First-principles data

| Formula | Space group | System | Theory | Remark | Result | measured |
|---|---|---|---|---|---|---|
| trigonal F3 O3 Re1 Tl2 | P3m1 | - | HSE | - | computed direct band gap 4.11 eV; computed band-gap energy (incl. SOC) 3.66 eV | - |
| hexagonal Os1 Pr6 Te2 | P-62m | - | isotropic Eliashberg theory in r²SCAN | - | superconducting critical temperature T_c from the isotropic Eliashberg equations 2.0 K | - |
| orthorhombic Ag3Sn | - | - | r²SCAN+rVV10 | - | rigidity modulus 30 GPa; Young's modulus of elasticity 82 GPa | Young's modulus = 75 GPa (nanoindentation) |
| cubic ordered Hf0.25Zr0.75N | Pm-3m | - | r²SCAN | - | heat of formation -1.93 eV atom⁻¹ | - |
| NaSbTeO6 | P321 | - | r²SCAN+rVV10 | - | bulk modulus B_0 121 GPa | - |
| trigonal Bi1 Sn1 Te1 | P-3m1 | - | r²SCAN | - | rigidity modulus 28 GPa; Young's modulus of elasticity 68 GPa | - |
| tetragonal C1 La1 Rh1 | P4_2/mmc | - | r²SCAN | - | heat of formation -0.45 eV atom⁻¹ | - |
| K2NiF4-type Sr2VO4 | - | - | SCAN | the magnetic order is undecided | net magnetic moment μ 0.14 μB/atom | - |
| B1 AlN | - | - | r²SCANh | - | ε_inf 4.65; frequency of the lowest-lying optic mode at the zone centre 474 cm^-1; max. Gamma-point phonon frequency (incl. LO/TO splitting) 920 cm^-1 | AlN (P63mc): electronic permittivity = 4.6 |
| LiNbO3-type ZnGeO3 | R3c | - | r²SCAN | - | D_calc 6.48 g/cm3; E_hull (compound itself excluded from the hull) 81 meV/atom; cohesive energy 4.43 eV atom⁻¹ | - |
| tetragonal Au1 In1 Sn2 Te8 Zn2 | P-4 | - | r²SCAN | - | D_calc 5.97 g/cm3; E_hull (compound itself excluded from the hull) 24 meV/atom; cohesive energy 2.71 eV atom⁻¹ | - |
| Ag3TaSe4 | P-43m | - | r²SCAN+rVV10 | - | atomic volume 29.1 A^3/atom | - |
| monoclinic In1 Ir1 Na2 S4 | P2/c | - | r²SCAN | - | D_calc 5.14 g/cm3; E_hull (compound itself excluded from the hull) 4 meV/atom; cohesive energy 3.92 eV atom⁻¹ | - |
| orthorhombic Ca1 O2 Zn1 | Cmc2_1 | - | r²SCAN | - | atomic volume 12.2 A^3/atom | - |
| tetragonal Cu4 Ga2 Mg1 Ni1 S8 | I-4m2 | - | r²SCAN | - | max. atomic moment 1.21 μ_B; volume magnetization μ_0M 0.00 T; spin polarization ratio at the Fermi energy (absolute value) 0.00 %; min(E_non-FM) − E_FM -28 meV per magnetic atom | - |
| rhombohedral La2 O11 Ti4 | R-3c | - | HSE06, on the structure from r²SCAN | - | ion-clamped dielectric constant from the HSE06 hybrid functional 5.54 | - |
| ScGaNb2O8 | P2 | - | r²SCAN | - | net magnetic moment μ 0.00 μB/atom | - |
| MgTi(BO3)2 | R-3 | - | r²SCAN | - | bulk modulus B_0 158 GPa | - |
| monoclinic Ga2 K1 Te3 Tl1 | P2/m | - | Boltzmann equation in r²SCAN+rVV10 | - | wave-like tunneling fraction of the lattice thermal conductivity at 300 K from the Boltzmann transport equation with r2SCAN 32.80 %; highest-to-lowest directional ratio of lattice thermal conductivity κ_l at 300 K obtained by solving the BTE with r2SCAN force constants 1.14; smallest eigenvalue of the κ_L tensor at 300 K (r2SCAN-BTE) 0.41 W/mK; ⟨Γ/ω⟩ (phonon BTE, r2SCAN, 300 K) 4.13 %; average lattice thermal conductivity at 300 K (r2SCAN+rVV10) 0.44 W/mK | - |
| LiGe | I41/amd | - | r²SCAN | - | D_calc 4.21 g/cm3; E_hull (compound itself excluded from the hull) 34 meV/atom; cohesive energy 3.00 eV atom⁻¹; electronic density of states at the Fermi level N(E_F) 0.20 per eV per atom | LiGe (I41/a): density = 3.75 g/cm³ |
| In2Sb2Te5 | R-3m | - | r²SCAN+rVV10 | - | net magnetic moment μ 0.00 μB/atom | - |
| zinc-blende CdS | F-43m | - | r²SCAN, from the elastic constants | - | v_L (polycrystal) 4.20 km s⁻¹; shear-wave speed in the polycrystal 1.90 km s⁻¹; Θ_D (elastic) 214 K | CdS (P63mc): longitudinal speed of sound = 4.5 km/s (300 K), Debye temperature = 219 K; CdS (wurtzite, P63mc): transverse speed of sound = 1.84 km/s |
| PbMg2O4 | P4122 | temperature: 300 | Boltzmann equation in PET-MAD, on a structure that the potential relaxed and DFT didn't | - | MLIP-BTE ⟨κ_lat⟩ at 300 K 10.54 W/mK; BTE-calculated κ_latt in the direction of easiest heat flow at 300 K (ML interatomic potential) 11.77 W/mK; lattice thermal conductivity along the least conductive direction at 300 K (BTE, machine-learned potential) 9.93 W/mK; κ_L anisotropy (max/min) at 300 K from the phonon BTE with an ML potential 1.19; isotopically pure mean κ_L at 300 K (MLIP, BTE) 10.61 W/mK; average fractional linewidth Γ/ω at T = 300 K from the phonon BTE with an ML potential 1.12 % | - |
| orthorhombic Be2 Ge1 O4 | Pnnm | - | r²SCAN | - | bulk modulus B_0 225 GPa | - |
| rhombohedral ordered In0.5GaAl0.5BiSb | R3m | (11-20) surface | r²SCAN | - | E_vac − E_VBM 4.55 eV | - |
| rhombohedral Os15 Pt1 Si16 | R3 | - | r²SCAN | - | computed band-gap energy 0.00 eV | - |
| tetragonal Al1 In2 Li3 Te6 | I-42d | - | r²SCAN | - | atomic volume 32.3 A^3/atom | - |
| trigonal Ba9 O27 Sn1 Zr8 | P-31m | - | r²SCAN | - | D_calc 6.28 g/cm3; E_hull (compound itself excluded from the hull) 0 meV/atom; cohesive energy 6.66 eV atom⁻¹ | - |
| orthorhombic Bi4 O11 Sr1 Ta2 Te1 | Pmc2_1 | - | revTPSS | - | atomic volume 15.4 A^3/atom | - |
| ZnIrSbS2 | Pca21 | - | r²SCAN+rVV10 | - | heat of formation -0.69 eV atom⁻¹ | - |
| orthorhombic K2 N4 O3 | Pca2_1 | - | HSE | - | computed direct band gap 3.33 eV | - |
| tetragonal H4 Mg1 Na2 | I4/mmm | wavelength: 248, thickness: 2000, diameter: 50, bias: 3, gap: HSE06, bands: semilocal | a photodiode's simulation (drift-diffusion, with HSE06's gap and AMSET on r²SCAN's bands) | for evenly absorbed light, since the calculation absorbs none | bandwidth (BW) as a photodiode 1.89 GHz; saturation photocurrent per unit area 601.0 A/cm² | - |